Simulation summary

Q: What does BEEF-vdW give for C1b RhMnSb?
A: The volume is 19.3 Å³ per atom.
Measurements on it find a volume of 19.34 Å³/atom (diffraction).

Q: What does GW (G₀W₀@PBE) give for neutral interstitial O in TaLaBa2O6 (space group R-3, no. 148) (30-site supercell)?
A: The computed widest gap near the Fermi level is 4.873 eV and the computed gap between filled and empty levels is 4.873 eV.

Task: estimate the DFT-r2SCAN result for Zn5Cu4Ba2(100) (space group C2/m, no. 12) (5.1 Å thin film).
Answer: density of states within about 0.2 eV of the Fermi level 0.574 states/eV per atom

Task: estimate the DFT-r2SCAN result for BiPdEr (space group F-43m, no. 216).
Answer: density of states within about 0.4 eV of the Fermi level 1.483 states/eV per atom, spin polarisation near the Fermi level -92.13 % and largest spin moment on one atom 2.812 μB